Simulation summary

Crystal; Symmetry; System; Theory; Remark; Result; observed
Hf2InB2; Cmmm; -; r2SCAN; -; "density ρ 11.04 g/cc; ⟨dNN⟩ 2.271 Å; length of lattice vector a 3.113 Å; b 14.23 Å; cell parameter along the c axis 3.352 Å; mean Hf-site bond distance (CN = 6) 2.468 Å"; -
NbMnRu2; P4/mmm; -; HSE06; -; calculated electronic band gap 0.00 eV; -
NiSi2P3; Imm2; +2% uniaxial strain along [100]; LDA; -; "density of electronic states g(E) within roughly 0.2 eV on either side of the Fermi level 0.259 states/eV per atom; strain-induced change in total energy 3.247 meV atom⁻¹; stress along the uniaxial loading direction (positive for tension) 2.593 GPa"; -
V4CN3; P2/m; -; HSE06; -; density of electronic states g(E) within roughly 0.2 eV on either side of the Fermi level 0.359 states/eV per atom; -
BaPbCdO2Cl2; Cm; -; PBEsol; -; enthalpy of formation -1.74 eV/atom; -
TaNb2Mo3; Cmmm; -; LDA; -; V/N 16.1 Å3/atom; -
α-cristobalite germanium(IV) oxide; -; +1.5% uniaxial strain along [100]; r2SCAN; -; calculated electronic band gap 4.19 eV; unstrained GeO2 (rutile, P42/mnm): band gap 4.68 eV (10 K, optical absorption)
Mg2Pd3Sb; P-3m1; -1.2% biaxial strain in the (0001) plane; r²SCAN+SOC; -; "density of electronic states g(E) within roughly 0.2 eV on either side of the Fermi level 0.327 states/eV per atom; strain-induced change in total energy 3.352 meV atom⁻¹; ⟨σ∥⟩ (tension positive) -2.762 GPa"; -
Al2CO; I-42d; -2% uniaxial strain along [100]; r2SCAN; without LO-TO splitting; ω_max(Γ) 836 cm^-1; -
RbCsK3F5; Cm; -; PBEsol; -; "largest normal-mode wavenumber at the simulation cell's Brillouin-zone center 248.4 cm^-1; formation energy referenced to the C2/m phases of RbK4F5 and RbCs4F5 12.18 meV atom⁻¹"; -
HfTa2NbC4; Pmmm; on the lattice of VTa2NbC4; HSE06; -; calculated electronic band gap 0.00 eV; -
TaNb4; I4/mmm; -; LDA; -; density of electronic states g(E) within roughly 0.2 eV on either side of the Fermi level 1.503 states/eV per atom; -
CrB-type vanadium monoboride; -; -1.6% uniaxial strain along [010]; r2SCAN; -; "maximum distance from V to its first-shell neighbors 2.279 Å; mean transverse normal strain 0.235 %"; -
NaAlP2Se6; C2; -; r²SCAN+D3(BJ); -; V/N 24.1 Å3/atom; -
hexagonal delafossite YCuO2; -; -; WC; -; calculated electronic band gap 2.67 eV; YCuO2 (phase not stated): optical gap 3.5 eV
Fe4Al3; I4/mmm; +3% uniaxial strain along [001]; HSE06; -; "density of electronic states g(E) within roughly 0.2 eV on either side of the Fermi level 0.265 states/eV per atom; DOS spin polarization near EF -19.15 %; maximum spin magnetic moment on a single atom 3.025 μB; strain-induced change in total energy 4.257 meV atom⁻¹; stress along the uniaxial loading direction (positive for tension) 3.239 GPa"; -
InAl2NAs2; Cm; -; BLYP; -; density of electronic states g(E) within roughly 0.2 eV on either side of the Fermi level 0.058 states/eV per atom; -
BaPdZn2; R3m; -; PBEsol; -; bulk resistivity at room temperature 29.5 μΩ cm; -
Sr3ZnO4; I-42m; -; TASK; -; effective mass of electrons 0.49 m_e; -
La6IrO12; R-3; -; r2SCAN; -; maximum spin magnetic moment on a single atom 1.223 μB; -
half-Heusler HfPdSn; F-43m; at 1 GPa; r2SCAN; -; V/N 20.9 Å3/atom; HfPdSn (F-43m) at ambient pressure: volume 20.83 Å³/atom (diffraction)
TaVAsP; Imm2; -; PBEsol; without LO-TO splitting; ω_max(Γ) 392 cm^-1; -
CrPt5; P4/mmm; -; LDA; -; "density of electronic states g(E) within roughly 0.2 eV on either side of the Fermi level 1.373 states/eV per atom; DOS spin polarization near EF 5.75 %; maximum spin magnetic moment on a single atom 0.663 μB"; -
Ge3PbC4; Pm; -; PET-OMAD-S (machine-learned potential); doubtful: the cell is unstable against strain in DFT; B0 73 GPa; -
LiVPtZn; F-43m; -; HSE06; -; calculated electronic band gap 0.75 eV; -
WNb4; C2/m; -; HSE03; -; V/N 17.3 Å3/atom; -
WIrRh2; Cmcm; -; BEEF-vdW; -; calculated electronic band gap 0.00 eV; -
AlInGa2N2As2; Pm; +3% biaxial strain in the (001) plane; r2SCAN; -; softest optical mode frequency at q = 0 (negative if unstable) 83.70 cm^-1; -
FrScS2; P63/mmc; on the lattice of FrScSe2; r2SCAN; -; low-frequency dielectric constant 21.9; -
Ti4Ta4CrMo; P-1; -; PBEsol; -; softest optical mode frequency at q = 0 (negative if unstable) 91.44 cm^-1; -
Al3P2Sb; I-4m2; -2% biaxial strain in the (001) plane; r2SCAN; -; V/N 22.7 Å3/atom; -
Be2Zn3CdSe3STe2; P1; -; r²SCAN+SOC; -; formation energy referenced to the P1 phases of Be2Zn3CdSe4Te2 and Be2Zn3CdS4Te2 2.019 meV atom⁻¹; -